Calculated properties

1. magnesium boron nitride (Mg3BN3) (space group P4/mmm, tetragonal), +2% (001) biaxial strain: DFT (r2SCAN) volume per atom 11 Å^3/atom [measured: unstrained Mg3BN3 (P63/mmc): volume 12.46 Å³/atom (diffraction)]